Simulation summary

formula & symmetry & system & method & remark & result & observed \\
\hline
orthorhombic TiAl2 & Cmmm, No. 65 & at 3 GPa & r²SCAN & - & density of states within about 0.2 eV of the Fermi level 0.395 states/eV per atom & - \\
orthorhombic Ga2CrTeO8 & Cmmm, No. 65 & -2.4% (001) biaxial strain & r²SCAN & - & largest spin moment on one atom 2.102 μB; mean in-plane stress, positive in tension -10.25 GPa & - \\
rhombohedral FeAu & R-3m, No. 166 & FM & PBEsol & - & density of states within about 0.4 eV of the Fermi level 0.916 states/eV per atom; spin polarisation near the Fermi level -68.31 %; largest spin moment on one atom 2.808 μB & FeAu (P4/mmm): ordered moment 2.5 μB (film, for Fe) \\
tetragonal CsKTl2Pb2 & P4mm, No. 99 & - & LDA (VWN) & doubtful: the k-mesh, or the interpolation on it, may be too coarse & density of states within about 0.2 eV of the Fermi level 0.394 states/eV per atom & - \\